Computed values

At the PW91 level, BaPd2As2 (I4/mmm) (started as C2/m) (remark: doubtful: it includes the strain energy of another functional's geometry) shows an E_f of -0.75 eV/atom. At the GGA-PBEsol level, the iridium nickel germanide Ir5Ni3Ge4 (Pmm2) (under an applied pressure of 2 GPa) shows a volume per atom of 13.3 Å^3/atom. At the GGA-PBE level, the titanium molybdenum nitride TiMoN2 (P-3m1) shows a frequency of the lowest Γ-point optical mode (negative values denote imaginary frequencies) of 222.3 cm⁻¹. According to GGA-PBE, the aluminum indium nitride Al2InN3 (P-3m1) (biaxially strained by +2% in the (0001) plane, cell otherwise fixed) has a mean distance to the closest neighbouring atom of 2.142 Å, a minimum first-shell coordination distance d_min of Al of 2.100 Å and a maximum first-shell Al–neighbour separation r_max of 2.133 Å. According to GGA-PBE, the magnesium zinc oxide MgZn5O6 (R3) ((0001) plane strained biaxially by -1%) has an average electron effective mass of 0.20 m₀. According to LDA, the strontium hafnium ruthenium oxide Sr2HfRuO6 (P4/mbm) ((001) plane strained biaxially by -1%) has a volume per atom of 12.1 Å^3/atom. At the PET-OMat-S (machine-learned potential) level, the Ta-W compound TaW (Cmmm) shows a volume per atom of 17.1 Å^3/atom. According to PBE+D3(BJ), InGaSSe (P3m1) (-3% biaxial strain in the (0001) plane) has a calculated bandgap of 1.25 eV. According to PET-OMat-S+D3(BJ) (machine-learned potential), BN (F-43m) has a volume per atom of 5.9 Å^3/atom. When it is measured, the volume is 5.91 Å³/atom (diffraction). According to MACE-MPA-0 (machine-learned potential), Ti2GeSi3 (C222) ([001] axis strained by +2.4%, remaining dimensions unchanged) has an elastic strain energy of 6.731 meV per atom and a σ (uniaxial, tension positive) of 6.112 GPa. According to LDA, beta-Si3N4 (P63/m) (starting from the P63 structure) has a volume per atom of 10.3 Å^3/atom. Experiment gives it a volume of 10.40 Å³/atom (295 K, diffraction). At the GGA-PBE level, the Fe-Co-Pd-Ni compound Fe2CoPd2Ni (Amm2) (uniaxial [010] strain of -1.5%) shows a maximum first-shell Fe–neighbour separation r_max of 2.699 Å and a mean strain normal to the load axis of 0.611 %. According to AM05, the scandium bismuth aluminum oxide ScBi2AlO6 (R3) ((0001) plane strained biaxially by +1%) has an average electron effective mass of 0.55 m₀. At the LDA level, the mercury zinc sulfide HgZnS2 (P3m1) shows a frequency of the lowest Γ-point optical mode (negative values denote imaginary frequencies) of 37.51 cm⁻¹. According to r²SCAN, MoWSe6 (P4mm) has a calculated bandgap of 0.00 eV. At the r²SCAN level, the Th-Ni compound ThNi5 (P6/mmm) shows a density of states N(E) averaged over approximately EF ± 0.2 eV of 0.790 states/eV per atom, a spin polarisation near the Fermi level of -50.86 % and a maximum atom-resolved spin moment of 0.360 μ_B.